Calculated properties

ordered InP0.5As0.5 (P3m1, no. 156), biaxially strained by +1% in the (0001) plane
functional: PBEsol
strain energy per atom: 2.048 meV/atom
mean in-plane stress σ∥ (positive = tensile): 1.187 GPa

ordered Si0.5Sn0.25Ge0.25 (P31m, no. 157), biaxially strained by -3% in the (0001) plane
functional: PBE0
remark: doubtful: the k-points may have missed a band edge, or a crossing of bands
calculated bandgap: 1.21 eV

NaBiS2 (I41/amd)
functional: HSE06@PBE
calculated Eg (direct): 1.232 eV
measured: NaBiS2 (alloy, Fm-3m): band gap = 1.4 eV (nanostructure, optical absorption)

FeMgO2 (R-3m, no. 166)
functional: PET-OMat-S (machine-learned potential)
lowest optical phonon frequency at Γ (imaginary shown as negative): 187.3 cm⁻¹

Al2AsSb (P3m1), +2% uniaxial strain along [1-100]
functional: PBEsol0
calculated bandgap: 1.58 eV

Cd3MgS3Se (R3m, no. 160)
functional: PET-OMat-S (machine-learned potential)
ΔHf: -0.82 eV/atom

V2Si3Ge (Amm2), on the lattice of W2Si3Ge
functional: AM05
electronic density of states near the Fermi level (within about 0.2 eV): 0.442 states/eV per atom

InMg3 (Pm-3m, no. 221), using the Ag3In cell parameters
functional: revPBE
calculated bandgap: 0.00 eV
measured: unstrained InMg3 (AuCu3 type, Pm-3m): band gap = 0 eV (a metal, no gap)